Computed values

NiCr2O4 (space group Fd-3m); r²SCAN; polycrystalline shear modulus G 61.9 GPa; Young's modulus (isotropic average) 168 GPa; Poisson coefficient ν in the isotropic approximation 0.354
CuV2S4 (space group Fd-3m); rev-vdW-DF2; longitudinal elastic wave velocity 5.83 km s⁻¹; transverse sound velocity 2.84 km s⁻¹; ΘD 372 K
Ba2Cu3O4Cl2 (space group I4/mmm); r2SCAN+rVV10; longitudinal elastic wave velocity 4.44 km s⁻¹; transverse sound velocity 2.36 km s⁻¹; ΘD 270 K
Nb2CAs MAX phase; PBE+D3; longitudinal elastic wave velocity 6.98 km s⁻¹; transverse sound velocity 4.00 km s⁻¹; ΘD 544 K; vs expt.: Debye temperature 520 K (211 MAX phase, calorimetric)
CuAs2O4 (space group P42/mbc); r2SCAN+rVV10; elastic stiffness c33 171 GPa; elastic stiffness c44 17.7 GPa; elastic stiffness c66 31.9 GPa
Li2WO3(TeO3) (space group P21/c); r2SCAN+D4; E_form -2.04 eV atom⁻¹
CdBi2S4 (space group C2/m), r2SCAN+rVV10 optimized structure; G0W0 from HSE06; computed smallest valence-to-conduction band separation at the same k-point 2.29 eV
dimorphite (tetraarsenic trisulfide); PBE+D3; V/N 24.7 Å3/atom; vs expt.: volume 26.28 Å³/atom (diffraction)
rock-salt RbF (space group Fm-3m); r2SCANh; total (electronic + ionic) dielectric constant 6.0; vs expt.: static permittivity 6.48 (290 K)
MoI2 (space group Cmce); r2SCANh; computed smallest valence-to-conduction band separation at the same k-point 2.55 eV
cerium hexaboride (CeB6) (space group Pm-3m); BLYP; elastic stiffness c33 451 GPa; elastic stiffness c44 76.8 GPa; elastic stiffness c66 76.8 GPa; vs expt.: C44 79 GPa (CsCl-type)
AgLaSb2 (space group P4/nmm); MS2; V/N 25.9 Å3/atom
ZnHoCsTe3 (space group Cmcm); revPBE+D3; V/N 34.5 Å3/atom; vs expt.: volume 35.31 Å³/atom (153 K, diffraction)
Bi12SiO20 (space group I23); BEEF-vdW; K0 51 GPa; vs expt.: bulk modulus 63 GPa (powder, synchrotron X-ray diffraction under pressure)
tetragonal thallium indium diselenide; revPBE; unit-cell parameter a 8.473 angstrom; unit cell dimension c 7.057 angstrom; vs expt.: a = 8.064, c = 6.833 Å (diffraction)
B2 nitinol; BLYP; unit-cell parameter a 3.045 angstrom; vs expt.: a = 3.01 Å (B2, approximate value, 50 at.% Ni)
filled skutterudite Fe4CeP12; LDA; local spin moment on Ce 0.00 μB
diiron arsenide (Fe2As) (space group P4/nmm); r2SCAN+D4; K0 110 GPa; vs expt.: bulk modulus 168.6 GPa (high-pressure synchrotron X-ray diffraction)
cubic iron(II,III) oxide; PBE+U; highest Γ phonon frequency (with NAC) 632 cm-1
Lu (space group P63/mmc); BEEF-vdW; longitudinal elastic wave velocity 3.00 km s⁻¹; transverse sound velocity 1.79 km s⁻¹; ΘD 191 K; vs expt.: longitudinal speed of sound 2.765 km/s (293 K), transverse speed of sound 1.574 km/s (293 K), Debye temperature 190 K (low-temperature limit)
BaV2O6·H2O (space group P212121), at the r2SCAN geometry; HISS; computed smallest valence-to-conduction band separation at the same k-point 5.49 eV
α-cesium antimony chloride (space group P321); vdW-DF3-opt2; E_form -1.62 eV atom⁻¹
KCu4AsS4 (space group P21); r2SCANh; E_form -0.51 eV atom⁻¹
Ti2AlC MAX phase (space group P63/mmc); r2SCAN+D4; V/N 13.8 Å3/atom